Computed values

Compound	Space group	experiment	Method	Remark	Atomic volume [Å³ per atom]
ordered PbSe0.5Te0.5	R3m	-	DFT (LDA)	-	30.6
K2RbH2F	I4/mmm	-	DFT-HSE06	-	22.8
CuAgCdMg	F222	-	SevenNet-l3i5 (machine-learned potential)	-	17.4
antifluorite Mg2Ge	Fm-3m	-	PET-OMat-S (machine-learned potential)	-	22.0
InAu2Lu2	P4/mbm	-	PET-OMat-S (machine-learned potential)	-	22.5
YTe2	C2/m	-	DFT-r2SCAN	-	30.9
CrHfAs	P-62m	-	DFT-PBEsol	-	15.0
Sn3Ge3Se2S2Te2	Cm	-	PET-OMat-S (machine-learned potential)	-	26.9
NbO2F	Imma	-	SevenNet-0 (machine-learned potential)	-	15.9
Ti2Al2BaO8	P-3	-	DFT-PBEsol	-	16.2
RhLiRb2H6	P-3m1	-	DFT-HSE06	-	15.3
CdZrF6	Fm-3m	-	DFT-PBEsol	-	18.8
AlIn2N2P	C2	-	SevenNet-l3i5 (machine-learned potential)	-	17.0
Hf4InAlN2	Amm2	-	DFT-PBEsol	-	15.9
PtF4	I41md	PtF4 (Fdd2): volume 12.71 Å³/atom (293 K, diffraction)	SevenNet-0 (machine-learned potential)	-	13.6
WMoSi2Ge2	Cmmm	-	DFT-r2SCAN	-	14.2
CsCaHCl2	P4/mmm	-	vdW-DF-cx	-	26.8
Sc2YSb3	I4/mmm	-	DFT-r2SCAN	-	27.0
Y6AsS5	C2/m	-	DFT-r2SCAN	-	21.7
PtSnS2Se2	C2/m	-	DFT (LDA)	doubtful: it relaxed to a cell whose proportions differ from the given one's by over 8%	20.3
In3GaSb4	Pm-3m	-	DFT-r2SCAN	-	27.2
PdNi4	C2/m	-	MEAM (force field)	-	11.8
Cu3Pt2Co2	C2/m	-	DFT-r2SCAN	-	12.8
Pt3SeS5	Cm	-	PET-OMat-S+D3(BJ) (machine-learned potential)	doubtful: it relaxed to a cell whose proportions differ from the given one's by over 8%	17.7